First-principles data

HfSi2N4 [Cc]; GGA-PBE; low-frequency dielectric constant: 15.6
2H-silicon carbide [P6₃mc, hexagonal], neutral C-on-Si antisite defect (C_Si), silicon-rich, 36 atoms/cell; LDA (remark: doubtful: it includes the strain energy of another functional's geometry); defect formation energy: 4.36 eV
SnGe3 [P3m1], (11-20) surface, 8.3 Å film, hydrogen-capped; GGA-PBEsol; ionization potential (IP): 4.62 eV
NbCd₃ [Pm3̄m, cubic], (111)-oriented surface, 12.2 Å slab; RPBE (remark: doubtful: it includes the strain energy of another functional's geometry); γ_surf: 1.10 J/m²
K₃P (potassium phosphide) [P6₃/mmc, hexagonal], neutral P monovacancy (V_P), 24-atom simulation cell; SCAN; largest atomic spin magnetic moment: 0.017 μ_B
TlI [I4/mmm], under +1% of biaxial strain in the (001) plane; GGA-PBEsol; computed width of the largest electronic gap close to EF: 2.159 eV; computed E_LUMO − E_HOMO: 2.159 eV; vs observed: unstrained TlI (Cmcm): band gap 2.79 eV
BaSi (barium monosilicide) [Cmcm, orthorhombic]; SevenNet-0 (machine-learned potential); V/N: 31.8 Å³/atom; vs observed: volume 30.97 Å³/atom (diffraction)
SnGeSSe [Pm, monoclinic], two-dimensional (2D) nanosheet, 4-layer; HSE06; computed energy band gap: 1.21 eV
Mg₄ZnO₅ [C2/m, monoclinic], (100)-oriented surface, 4.3 Å slab; rigid-ion Morse (force field); γ_surf: 3.00 J/m²
tetradymite-type Sb2SeTe2 [R-3m]; PBE+D3(BJ); lattice parameter a: 4.188 Å; c: 29.30 Å; vs observed: a = 4.178, c = 29.896 Å (rhombohedral tetradymite, 300 K, hexagonal setting, powder XRD)
Pt₂GeSi [Pmc2₁, orthorhombic], (010)-oriented surface, 18.2 Å slab; GGA-PBE; electronic DOS in a window of about ±0.2 eV centered on the Fermi energy: 0.386 states/eV per atom
K2OsBr6 [Fm-3m], neutral Os vacancy, 36-atom cell; GGA-PBE; electronic DOS in a window of about ±0.4 eV centered on the Fermi energy: 0.631 states/eV per atom; electron spin polarization in an energy window around EF: -28.56 %; total spin magnetic moment of the cell: 7.963 μ_B; largest atomic spin magnetic moment: 1.706 μ_B